Calculated properties

Experiment gives unstrained TeO3 (R-3c) an optical gap of 3.1 eV (at an unstated temperature, by diffuse reflectance). We ran HSE on β-TeO3 ([0001] axis strained uniaxially by +3%) and found that its computed band gap is 2.62 eV.
When cubic Ti2C is calculated with DFT-LDA (remark: doubtful: it includes the strain energy of another functional's geometry), the formation energy is -0.71 eV per atom.
We ran r²SCAN on orthorhombic MnRhPtAu (Pmmm) and found that its volume is 15.2 Å³ per atom.
When orthorhombic NbMoAgAl5 (Pmm2) is calculated with HSE, the computed band gap is 0.00 eV.
We ran GGA-PBEsol on tetragonal K2CdSiTe4 (I-42m) (shear strain of +1.2% between the [110] and [001] directions) and found that its lowest optical phonon at the zone centre (negative if imaginary) is 39.98 cm⁻¹.
When Zr2B (R3m) is calculated with HSE, the density of states within about 0.2 eV of the Fermi level is 0.447 states/eV per atom.
We ran GGA-PBEsol on orthorhombic Zr2AlIn (Pmmm) (remark: without LO-TO splitting) and found that its highest zone-center phonon frequency is 268 cm⁻¹.
Experimentally, FeB (Pnma) has an ordered moment of 1.1 μB (for Fe, 4 K, magnetisation). When FeB (Cmcm) is calculated with WC, the density of states within about 0.2 eV of the Fermi level is 0.743 states/eV per atom, the mean Fermi velocity is 2.944 10⁵ m/s, the spin polarisation near the Fermi level is -44.96 % and the largest spin moment on one atom is 1.530 μB.
Experiment gives CuV2O6 (P-1) an ordered moment of 0.7 μB (triclinic, for Cu, 0 K, powder neutron diffraction with NMR extrapolation). When triclinic CuV2O6 (P-1) is calculated with rev-vdW-DF2+U, the largest spin moment on one atom is 0.750 μB.
When monoclinic Ga2ScAsS3 (Cm) is calculated with r²SCAN, the volume is 24.6 Å³ per atom.
We ran HSE on rock-salt TiN (Fm-3m) (-2% biaxial strain in the (111) plane) and found that its lowest optical phonon at the zone centre (negative if imaginary) is 572.1 cm⁻¹.
We ran DFT-LDA on rock-salt TiC ([110] axis strained uniaxially by +1.5%) and found that its density of states within about 0.2 eV of the Fermi level is 0.150 states/eV per atom, its energy relative to the unstrained cell is 3.009 meV/atom and its uniaxial stress, positive in tension is 6.711 GPa.
We ran LAK on trigonal Ba3OS2 (P-3m1) ([1-100] axis strained uniaxially by +1.6%) and found that its volume is 29.7 Å³ per atom.
We ran r²SCAN on orthorhombic Be4Te3Se (Amm2) and found that its mean electronic relative permittivity is 6.297 and its long-wavelength refractive index (mean over directions) is 2.509.
When BaAs2InS4 (I222) (on the lattice of BaAu2InS4) is calculated with GGA-PBEsol, the density of states within about 0.2 eV of the Fermi level is 0.234 states/eV per atom.
We ran PET-OMat-S (machine-learned potential) on In3BSbAs3 (R3m) and found that its shear modulus (Hill average) is 28.45 GPa, its Young's modulus (Hill average) is 72.61 GPa, its elastic constant C11 is 90.70 GPa, its elastic constant C12 is 33.03 GPa, its elastic constant C13 is 30.77 GPa and its elastic constant C33 is 118.7 GPa.
We ran rev-vdW-DF2 on tetragonal BaAu3In (I4mm) and found that its volume is 25.6 Å³ per atom.
When trigonal Ca2Au2PSb (P3m1) (under 4 GPa) is calculated with GGA-PBEsol, the volume is 20.8 Å³ per atom.
When orthorhombic Ru5Pb3 (Cmmm) is calculated with GGA-PBEsol (remark: without LO-TO splitting), the highest zone-center phonon frequency is 196 cm⁻¹.
When tetragonal MoRh (P4/mmm) is calculated with PBEsol+DMFT, the largest lasting moment of a d shell in the paramagnet is 0.045 μB, the largest instantaneous moment of a d shell is 1.774 μB and the mass enhancement of the quasiparticles is 1.135.
We ran r²SCAN on tetragonal RbSrAs (P4/nmm) and found that its computed band gap is 1.30 eV.
When rhombohedral MgY2GeO6 (R-3) is calculated with HSE, the volume is 10.9 Å³ per atom.
We ran r²SCAN on Ag2O3 (Fdd2) (remark: without LO-TO splitting) and found that its highest zone-center phonon frequency is 579 cm⁻¹.
When orthorhombic CdZrZnSn (Pmmm) is calculated with GGA-PBEsol, the lowest optical phonon at the zone centre (negative if imaginary) is 102.2 cm⁻¹, the electron-phonon coupling constant λ is 0.266 and the electrons' mean free path at 300 K is 14.17 nm.